Calculated properties

crystal  symmetry  case  functional  remark  net magnetic moment [μB/atom]  experiment
Ca₂CoAlO₆  C2/m  -  DFT-PBEsol  -  0.2  -
KWOsO₆  P312  -  DFT (LDA)  -  0.3  -
LaMnSbO₆  P312  -2% (0001) biaxial strain  hybrid DFT (HSE06)  -  0.3  -
Ca₂LuRuO₆  C2/m  -  hybrid DFT (HSE06)  -  0.3  -
Fe5CoRh2  P4/mmm  -  DFT (r2SCAN)  -  2.3  -
HfTiCoIn  P4mm  under uniaxial strain of -1% in the [110] direction  DFT-PBEsol  doubtful  0.2  -
MnFePtNi  P4mm  -  DFT (r2SCAN)  not the ground state  2.1  -
TaMnAl₂  P4/mmm  -  hybrid DFT (HSE06)  doubtful: it relaxed to a cell whose proportions differ from the given one's by over 8%  0.9  -
CoPd₅  R32  -  rSCAN  -  0.7  -
Co3Si2  R-3m  -  DFT-PBEsol  -  0.1  -
ordered Ta₀.₅Nb₀.₅Co₂  P6₃mc  -  hybrid DFT (HSE06)  -  1.5  -
LiErNiSn  F-43m  -  PBEsol+SOC  -  0.7  -
Mg2MnIBr5  Cm  spins alternating (010) planes  rVV10  -  0.0  -
FeCo₂Pt₄Ni  P2/m  +0.5% (100) biaxial strain  DFT (r2SCAN)  -  1.2  -
VRuCoGa  P4mm  -  DFT (LDA)  -  0.0  VRuCoGa (alloy, Pm-3m): saturation moment per atom 0.21 μB (5 K, VSM magnetisation isotherm up to 40 kOe)
Fe7InN2  Fm-3m  +1.5% biaxial strain in the (001) plane  DFT-PBEsol  doubtful  1.4  -